PBEsol run on Al3Ni2Pt [Cmmm, no. 65] finished: lattice constant a = 4.123 Å, lattice constant b = 12.31 Å, lattice constant c = 2.994 Å
PBE run on alpha-quartz germanium dioxide finished: lattice constant a = 5.090 Å, lattice constant c = 5.768 Å, density = 4.028 g/cm³, mean distance to the nearest neighbour = 1.767 Å, shortest distance between two atoms = 1.767 Å [expt.: a = 4.99, c = 5.65 Å (α, quartz type (C8)), density 4.2797 g/cm³ (α-quartz type, 299 K, X-ray density)]
PBEsol run on HfZr4O10 [I4/m] finished: lattice constant a = 8.000 Å, lattice constant c = 5.059 Å, density = 7.215 g/cm³, mean distance to the nearest neighbour = 2.187 Å, shortest distance between two atoms = 2.183 Å
PBEsol run on RuIrO4 [Cmmm], under -1.5% of biaxial strain in the (100) plane ({110} on the underlying tetragonal axes) finished: lattice constant a = 6.232 Å, lattice constant b = 6.377 Å, lattice constant c = 3.087 Å
PBE run on ordered CuInS0.5Se1.5 [C2, no. 5], As(Se) center (site 2 of 2), 16.7% As finished: lattice constant a = 12.97 Å, lattice constant b = 5.773 Å, lattice constant c = 5.785 Å, mean distance from the doped site to its 4 nearest neighbours = 2.500 Å, change in volume per atom = -0.114 %
PBEsol run on Ag3Sn [Pmmn, no. 59] finished: lattice constant a = 4.785 Å, lattice constant b = 5.925 Å, lattice constant c = 5.119 Å, density = 10.12 g/cm³, mean distance to the nearest neighbour = 2.919 Å, shortest distance between two atoms = 2.912 Å [expt.: a = 4.78, b = 5.968, c = 5.184 Å (diffraction, on the paper's own axes), density 9.93 g/cm³ (Cu3Ti type (oP8))]
PBEsol run on AlN6Sc5 [C2/m, no. 12] finished: lattice constant a = 13.61 Å, lattice constant b = 3.119 Å, lattice constant c = 6.226 Å, density = 4.335 g/cm³, mean distance to the nearest neighbour = 2.174 Å, β of the conventional cell = 103.2 °
PBE+D3(BJ) run on BiSb3Se6 [Cm] finished: lattice constant a = 7.022 Å, lattice constant b = 4.054 Å, lattice constant c = 18.91 Å
PBEsol run on Ba3ZrHf2O9 [P4/mmm], Fe substituting for Hf, 1 in 4 finished: lattice constant a = 4.142 Å, lattice constant c = 12.28 Å, mean distance from the doped site to its 6 nearest neighbours = 1.982 Å, change in volume per atom = -2.783 %
PBEsol run on ordered Zr0.5Ti0.5N [R-3m, no. 166] finished: lattice constant a = 3.106 Å, lattice constant c = 15.15 Å, density = 6.575 g/cm³, mean distance to the nearest neighbour = 2.169 Å, shortest distance between two atoms = 2.144 Å
r2SCAN run on Pb2ZrTaO6 [P4/mmm], N substituting for O (next to 2 Ta), 16.7% N finished: lattice constant a = 5.777 Å, lattice constant c = 4.155 Å, mean distance from the doped site to its 2 nearest neighbours = 2.078 Å, change in volume per atom = -0.360 %
PBE run on M-yttrium tantalate finished: lattice constant a = 7.008 Å, lattice constant b = 11.05 Å, lattice constant c = 5.087 Å, density = 7.399 g/cm³, mean distance to the nearest neighbour = 1.977 Å, β of the conventional cell = 130.5 ° [expt.: b = 10.922 Å (powder X-ray diffraction, on the paper's own axes); YTaO4 (phase not stated): density 7.5 g/cm³ (Nb-activated phosphor)]